DFT results

## monoclinic Ir3PdSn4 intermetallic (space group P2_1/c)
DFT (LDA) results
formation energy per atom: -0.32 eV/atom

## tetragonal Al8ZnPt5Ni5Ti (space group I-4)
DFT (r2SCAN) results
ρ_calc: 9.99 g cm⁻³
crystal binding energy relative to isolated atoms: 5.11 eV/atom
total DOS at the Fermi energy: 0.409 per eV per atom

## Li5Nb8O16 (space group P-3m1)
DFT (r2SCAN) results
ρ_calc: 5.50 g cm⁻³
decomposition energy (negative if stable): 90 meV/atom
crystal binding energy relative to isolated atoms: 6.19 eV/atom
total DOS at the Fermi energy: 0.09 per eV per atom

## Be2C (space group Fm-3m)
DFT (r2SCAN) results
calculated smallest valence-to-conduction band separation at the same k-point: 4.61 eV

## tetragonal NiN2O6 (space group I4_1/a)
r2SCAN+U+rVV10 results
cell volume per atom: 12.9 Å³ per atom
expt.: NiN2O6 (Pa-3): volume 10.85 Å³/atom (diffraction)

## trigonal VMoC (vanadium molybdenum carbide) (space group P31m)
DFT (r2SCAN) results
bulk modulus B: 288 GPa

## tetragonal GaZnHgAgSe4 (space group I-4), (102) slab
r2SCAN+rVV10 results
specific surface energy: 0.46 J m-2

## monoclinic KMg3PdAs3O12 (space group C2/c)
DFT (r2SCAN) results
ρ_calc: 4.32 g cm⁻³
decomposition energy (negative if stable): -16 meV/atom
crystal binding energy relative to isolated atoms: 4.59 eV/atom

## tetragonal NaBeN (sodium beryllium nitride) (space group I4_1/acd)
hybrid DFT (HSE06) results
calculated smallest valence-to-conduction band separation at the same k-point: 2.41 eV

## cubic Hf3Ni3Sb4 (hafnium nickel antimonide) (space group I-43d)
DFT (r2SCAN) results
formation energy per atom: -0.60 eV/atom

## orthorhombic Zn5Ba4As4O3 (space group C222_1), (021) slab
r2SCAN+rVV10 results
specific surface energy: 0.83 J m-2

## ScHf3N4Te2 (space group P-3m1)
DFT (r2SCAN) results
bulk modulus B: 128 GPa

## hexagonal Hf5CuGe3 (hafnium copper germanide) (space group P6_3/mcm)
DFT (r2SCAN) results
cell volume per atom: 17.9 Å³ per atom

## hexagonal La3Mg2Si3 (lanthanum magnesium silicide) (space group P6_3/mcm), face: (0 0 1)
r2SCAN+rVV10 results
relative area of the {0001} form in the equilibrium morphology: 16 %

## orthorhombic TiO(SO4)·H2O (space group P2_12_12_1)
DFT (r2SCAN) results
self-trapped electron level depth: 1.70 eV
EST (electron): 0.74 eV
E_CBM − E_level for an electron self-trapped on titanium: 1.70 eV

## Ti3SiC2 (space group P63/mmc), (10-11) surface
DFT (r2SCAN) results
specific surface energy: 2.32 J m-2

## trigonal Ca3BaLi6P2N8 (space group P-3m1)
DFT (r2SCAN) results
shear modulus μ: 63 GPa
Young's modulus: 149 GPa

## tetragonal BaIr2Ge2 (barium iridium germanide) (space group I4/mmm)
r2SCAN+rVV10 results
formation energy per atom: -0.69 eV/atom

## triclinic CdSiO3 (space group P-1)
DFT (r2SCAN) results
formation energy per atom: -2.37 eV/atom
expt.: CdSiO3 (phase not stated): formation enthalpy -1189 kJ/mol (298 K)

## tetragonal Zr2HfSi4Se (space group I-4m2)
DFT (r2SCAN) results
total magnetic moment per atom: 0.00 μB/atom

## rhombohedral Cs2Zr6TiTa2C6Bi4 (space group R-3)
DFT (r2SCAN) results
remark: the magnetic order is undecided
max. atomic moment: 0.05 μB
spontaneous magnetization: 0.02 T
magnitude of the spin polarisation P at the Fermi energy: 5 %

## triclinic Y2Ni2O7 (yttrium nickel oxide) (space group P-1)
DFT (r2SCAN) results
remark: the magnetic order is undecided
total magnetic moment per atom: 0.55 μB/atom

## KNa11Rh6F36 (space group P321), (01-12) surface
DFT (r2SCAN) results
specific surface energy: 0.34 J m-2

## cubic Y4Zr3N8 (yttrium zirconium nitride) (space group P4_132)
hybrid DFT (HSE06) results
calculated smallest valence-to-conduction band separation at the same k-point: 1.84 eV
ρ_calc: 5.80 g cm⁻³
decomposition energy (negative if stable): 43 meV/atom

## monoclinic BaPt4P6 (barium platinum phosphide) (space group C2/c)
DFT (r2SCAN) results
shear modulus μ: 80 GPa
Young's modulus: 204 GPa

## CaGeI4 (space group Cmmm)
DFT (r2SCAN) results
cell volume per atom: 40.2 Å³ per atom

## cubic HfSr2SiO6 (space group Fm-3m), (100) slab
DFT (r2SCAN) results
specific surface energy: 1.33 J m-2

## hexagonal LiNiBi intermetallic (space group P-62m)
DFT (r2SCAN) results
total magnetic moment per atom: 0.00 μB/atom

## Ac5Si3 (space group I4/mcm)
DFT (r2SCAN) results
formation energy per atom: -0.51 eV/atom

## cubic Sr6NbO8 (strontium niobium oxide) (space group Fm-3m)
DFT (r2SCAN) results
formation energy of a surface O vacancy: 5.97 eV

## cubic Ta3Zn intermetallic (space group Pm-3n)
DFT (r2SCAN) results
total magnetic moment per atom: 0.00 μB/atom

## cubic Ba2NiNbO6 (barium nickel niobium oxide) (space group Fm-3m)
r2SCAN+U results
ρ_calc: 6.63 g cm⁻³
decomposition energy (negative if stable): 66 meV/atom
total DOS at the Fermi energy: 0.15 per eV per atom